First-principles data

We ran DFT (PBEsol) on WMoRh2 (P4/mmm, No. 123) and found that its a-axis length is 2.721 angstrom, its lattice parameter c is 7.763 angstrom, its mass density is 14.03 g/cm^3 and its mean distance to the closest neighbouring atom is 2.721 angstrom.
We ran DFT (PBEsol) on InFeNAs (R3m, No. 160) and found that its volume per atom is 15.9 Å^3/atom.
We ran DFT (PBEsol) on scandium monogermanide (P21/m, No. 11) and found that its near-Fermi-level density of states (DOS, window half-width ≈ 0.4 eV) is 0.513 states/eV per atom and its highest Γ-point phonon frequency of the simulation cell is 268.3 cm-1.
We ran rev-vdW-DF2 on Ba2AgAu4Bi3 (P-4m2, No. 115) and found that its lowest zone-centre optic mode frequency (negative when imaginary) is -27.81 cm-1.
When Hg3S2Se (C2/c, No. 15) (constrained to the Pb3S2Se lattice) is calculated with r2SCANh, the theoretical band-gap energy is 0.92 eV.
When BaZnTe2O7 (Ama2, No. 40) (pressure: 2.5 GPa) is calculated with DFT (PBEsol) (remark: without LO-TO splitting), the highest-frequency Γ mode without LO–TO splitting is 771 cm-1.
When YCu2Pb (Fm-3m, No. 225) is calculated with DFT-LDA, the ΔEf is -0.22 eV atom⁻¹.
We ran bond-order (force field) on zinc-blende CdTe (F-43m) (+2.25% shear strain between [001] and [110]) and found that its ΔE vs. the undeformed cell is 1.064 meV per atom and its τ_shear is 0.445 GPa.
We ran r2SCAN meta-GGA on Ca2BiIO6 (R3) and found that its electron effective mass m* is 0.67 m_e.
We ran r2SCAN meta-GGA on MgSiO3 post-perovskite (Cmcm) (-1% uniaxial strain along [010]) and found that its volume per atom is 8.1 Å^3/atom. When unstrained MgSiO3 (Pbca) is measured, the volume is 10.42 Å³/atom (diffraction).
When Sc6TaO12 (R-3, No. 148) is calculated with r2SCAN meta-GGA, the ΔEf is -3.58 eV atom⁻¹.
We ran DFT (PBEsol) on CdB2GeO6 (R-3, No. 148) and found that its static εr is 9.7.